Computed values

| Crystal | Space group | System | Theory | Remark | Result | experiment |
|---|---|---|---|---|---|---|
| WMoC2 | Pmm2 | - | r2SCAN | - | cell volume per atom 10.4 Å³/atom | - |
| PtCs2C2 | P-3m1 | -0.75% biaxial strain in the (10-10) plane | PET-OMat-S (machine-learned potential) | - | cell volume per atom 29.8 Å³/atom | unstrained PtCs2C2 (P-3m1): volume 28.71 Å³/atom (diffraction) |
| HfTiNb2O8 | Pmmm | - | PBEsol | - | formation energy from the elements -2.98 eV per atom | - |
| ordered PbS0.5Se0.5 | R-3m | - | MACE-MPA-0 (machine-learned potential) | - | cell volume per atom 28.7 Å³/atom | - |
| HfZr2O6 | I4/mmm | at 3 GPa | PBE | doubtful | direction-averaged hole mass mh (harmonic mean) 0.714 m_e | - |
| inverse spinel Zn2SnO4 | Imma | - | r2SCAN | - | cell volume per atom 11.7 Å³/atom | - |
| TiSiO4 (titanium orthosilicate) | P2 | at 5 GPa | PBEsol0 | - | calculated energy band gap 6.20 eV | - |
| In2CaSi2 | P4mm | - | PBEsol | - | cell parameter a 4.356 Å; unit-cell edge length c 7.153 Å; D_calc 3.988 g cm⁻³; ⟨dNN⟩ 2.777 Å | - |